First-principles data

When CsKAuBi (space group Ama2, orthorhombic) is calculated with PET-OMAD-S (machine-learned potential), the incompressibility is 14 GPa.
When ZrPtNi4 (space group F-43m) (at 2.5 GPa) is calculated with vdW-DF2, the wavenumber of the lowest-lying optical phonon at the Brillouin zone centre (negative if imaginary) is 107.6 cm^-1.
When TaVGa (space group Imma, orthorhombic) (-0.5% biaxial strain in the (100) plane) is calculated with r2SCAN, the average volume per atom is 15.0 Å3/atom.
We ran PBEsol on TaTi2MoCo2 (space group Fmm2, orthorhombic) and found that its average volume per atom is 14.2 Å3/atom.
When CaCuO2 (space group P4/mmm) (+3% biaxial strain in the (100) plane) is calculated with SOGGA, the average volume per atom is 12.0 Å3/atom.
When Hf2GeAs3 (space group P-4m2, tetragonal) is calculated with HSE06 (remark: doubtful: it includes the strain energy of another functional's geometry), the formation energy per atom is -0.82 eV/atom.
When La4Pt2SiGe5 (space group Fmm2, orthorhombic) is calculated with HSE06, the formation energy per atom is -1.06 eV/atom.
We ran SevenNet-l3i5 (machine-learned potential) on YTeF (space group P4/nmm, tetragonal) (remark: doubtful: it relaxed to a cell whose proportions differ from the given one's by over 8%) and found that its formation energy per atom is -2.09 eV/atom.
We ran r2SCAN+D3(BJ)-ATM on RhPd5 (space group P4/mmm, tetragonal) (-3% biaxial strain in the (100) plane, other dimensions held) and found that its calculated VBM–CBM gap is 0.00 eV.
When Ni5Au (space group P4/mmm, tetragonal) is calculated with optB88-vdW, the net spin moment is 0.46 μB/atom.
We ran HSE06 on TaNbP2 (space group Pmm2) and found that its Debye temperature derived from elastic moduli is 498.0 K.
We ran r2SCANh+SOC on RbCsZn2P2 (space group P-3m1, trigonal) and found that its calculated VBM–CBM gap is 1.30 eV.
When ScZnIn (space group F-43m, cubic) is calculated with r2SCAN+rVV10, the DOS within ~0.2 eV of EF is 0.203 states/eV per atom and the mean Fermi velocity ⟨vF⟩ is 3.966 10⁵ m/s.
We ran AM05 on TaZr2MoP4 (space group Pmm2, orthorhombic) and found that its average volume per atom is 16.4 Å3/atom.
When Rh3Pd2PtO6 (space group C2/m, monoclinic) is calculated with mBEEF (remark: doubtful: it includes the strain energy of another functional's geometry), the excess enthalpy over a mechanical mixture of R-3m RhPdO2 and R-3m RhPtO2 is 2.450 meV/atom.
We ran r2SCAN on V4GaGe (space group P4/mmm) and found that its c-axis resistivity–mean free path product is 32.73 10⁻¹⁶ Ω m².
We ran r2SCAN on Pd2Ni (space group I4/mmm, tetragonal) (+2% uniaxial strain along [001]) (remark: without LO-TO splitting) and found that its highest optical phonon frequency at Γ is 233 cm^-1.
We ran PBEsol+D3 on Cd2TeS (space group P-4m2) and found that its average volume per atom is 28.5 Å3/atom.
We ran SevenNet-l3i5 (machine-learned potential) on Sr2PdPtGe6 (space group Amm2) and found that its GH is 16.65 GPa, its Young's modulus (Voigt–Reuss–Hill average) is 46.23 GPa, its frequency of the highest optical mode at Γ in the computed cell is 205.3 cm^-1, its excess enthalpy over a mechanical mixture of I4mm SrPdGe3 and I4mm SrPtGe3 is 0.203 meV/atom, its VRH Poisson's ratio is 0.388 and its longitudinal wave velocity of the polycrystalline aggregate is 3.580 km s⁻¹.
We ran vdW-DF3-opt1 on GaAl2PAs2 (space group I-4m2, tetragonal) and found that its average volume per atom is 22.0 Å3/atom.
When Mg3Zn3SeTe5 (space group P3m1) is calculated with r2SCAN, the formation energy per atom is -0.82 eV/atom.
We ran SOGGA on HfTiS4 (space group C2/c, monoclinic) (remark: doubtful) and found that its electron effective mass m* is 0.60 m_e.
We ran CHGNet 0.3.0 (machine-learned potential) on NiCuSb2 (space group P-3m1, trigonal) (+2% biaxial strain in the (11-20) plane) and found that its average volume per atom is 18.7 Å3/atom. Experiment gives unstrained NiCuSb2 (P-3m1) a volume of 18.26 Å³/atom (diffraction).
We ran HSEsol on CaZr2TeO8 (space group Cmmm) (+3% biaxial strain in the (001) plane) and found that its average volume per atom is 13.0 Å3/atom.
When TiS (space group P63/mmc) is calculated with HSE06 (remark: without LO-TO splitting), the highest optical phonon frequency at Γ is 355 cm^-1.
We ran LDA on Cd2PbSSeTe (space group I4mm, tetragonal) and found that its DOS within ~0.2 eV of EF is 0.275 states/eV per atom.
We ran MACE-MPA-0 (machine-learned potential) on MoCu2 (space group P6/mmm, hexagonal) (remark: without LO-TO splitting) and found that its highest optical phonon frequency at Γ is 240 cm^-1.
We ran HSE06 on YIr2Ga2 (space group I4/mmm, tetragonal) and found that its calculated VBM–CBM gap is 0.00 eV.
When LaTiPt2Al (space group I-4m2) is calculated with PBEsol, the basal-plane resistivity scaling figure of merit (ρ0λ) is 12.80 10⁻¹⁶ Ω m², the c-axis resistivity–mean free path product is 43.64 10⁻¹⁶ Ω m², the VRH Poisson's ratio is 0.401, the longitudinal wave velocity of the polycrystalline aggregate is 4.075 km s⁻¹, the vt (polycrystal) is 1.659 km s⁻¹ and the Debye temperature derived from elastic moduli is 207.4 K.
We ran rSCAN on Si5C (space group I-4m2, tetragonal) (at 10 GPa) and found that its calculated VBM–CBM gap is 0.00 eV.
We ran r2SCAN+D3(BJ)-ATM on Ir4P4TeS3 (space group R3, rhombohedral) and found that its mean electronic dielectric constant ε∞ is 13.95 and its direction-averaged n(0) is 3.735.
When SrCu2Si2 (space group Fmmm, orthorhombic) is calculated with PET-OMAD-S (machine-learned potential), the C44 is 67.56 GPa, the VRH Poisson's ratio is 0.220, the longitudinal wave velocity of the polycrystalline aggregate is 5.553 km s⁻¹, the vt (polycrystal) is 3.327 km s⁻¹ and the Debye temperature derived from elastic moduli is 427.7 K.